DFT results

Calculations on LuPt4Al (I4/mmm) with r2SCAN yield a bulk modulus of 201 GPa. With PBE, we obtain for SrBe2N2 (I4/mcm) a bulk modulus of 105 GPa. With r2SCAN, we obtain for ordered CoTe0.5Se1.5 (Pc) a bulk modulus of 92 GPa. Calculations on Sb3O4Cl (P2/c) with r2SCAN+rVV10 yield a bulk modulus of 43 GPa. With r2SCAN, we obtain for Th2Sn (I4/mcm) a bulk modulus of 78 GPa. When ZnAl2Se4 (I-4) is measured, the bulk modulus is 43.7 GPa (defect chalcopyrite, second-order Birch-Murnaghan fit, high-pressure X-ray diffraction). Calculations on ZnAl2Se4 (zinc aluminum selenide) (I-4) with r2SCAN yield a bulk modulus of 45 GPa. Calculations on KAu2I3 (C2/m) with r2SCAN+rVV10 yield a bulk modulus of 12 GPa. Calculations on Rh2As (P4/nmm) with r2SCAN yield a bulk modulus of 196 GPa. Calculations on NpTe2 (P4/nmm) with r2SCAN+rVV10 yield a bulk modulus of 59 GPa. Calculations on LiEuF3 (Pm-3m) with r2SCAN yield a bulk modulus of 90 GPa. With r2SCAN, we obtain for Zr2Be3Zn (P6_3/mmc) a bulk modulus of 112 GPa. Calculations on PaSbTe (I4/mmm) (ISPIN = 1) with r2SCAN+rVV10 yield a bulk modulus of 80 GPa. Calculations on LiCoSn4 (I4/mcm) with r2SCAN yield a bulk modulus of 63 GPa. With r2SCAN, we obtain for Na2TiWO4 (Pmma) a bulk modulus of 170 GPa. Calculations on Hf6NiPd2 (I4/mcm) with PBE yield a bulk modulus of 135 GPa. Experiment gives NaNbF6 (Fm-3m) a bulk modulus of 14.6 GPa (high-pressure powder diffraction). Calculations on NaNbF6 (sodium hexafluoroniobate(V)) (R-3) with r2SCAN yield a bulk modulus of 3 GPa. Calculations on MnZnSb (P21/m) with r2SCAN+rVV10 yield a bulk modulus of 62 GPa. Calculations on HfOs3 (Pm-3m) with PBE yield a bulk modulus of 286 GPa. With r2SCAN+U, we obtain for Ca2NiWO6 (P21/c) a bulk modulus of 160 GPa. With r2SCAN, we obtain for Li6BeSiH4 (I4/mmm) a bulk modulus of 37 GPa. With PBE, we obtain for Ce2ScCo6 (P-3m1) (ISPIN = 1) a bulk modulus of 146 GPa. Calculations on ErPtSn (P-62m) with PBE yield a bulk modulus of 112 GPa. With r2SCAN, we obtain for VRe2 (P-3m1) (ISPIN = 1) a bulk modulus of 331 GPa. Calculations on SrI2 (strontium diiodide) (Pnma) with r2SCAN yield a bulk modulus of 19 GPa. With r2SCAN, we obtain for MoNiBe (Cmcm) a bulk modulus of 236 GPa. With PBE, we obtain for Sm2Zn6Ge3 (P-62m) a bulk modulus of 78 GPa. Calculations on C14 ZrOs2 with PBE yield a bulk modulus of 264 GPa. Calculations on BeGeN2 (P-3m1) with r2SCAN+rVV10 yield a bulk modulus of 117 GPa. Calculations on Li2ZnGe (F-43m) with r2SCAN yield a bulk modulus of 56 GPa. With r2SCAN, we obtain for La5OsS3Cl (R3m) a bulk modulus of 55 GPa. Calculations on K2W3Mo3Te6 (P2_1/m) with r2SCAN+rVV10 yield a bulk modulus of 16 GPa. With r2SCAN+rVV10, we obtain for CsAg5TeS2 (P4/mmm) a bulk modulus of 46 GPa.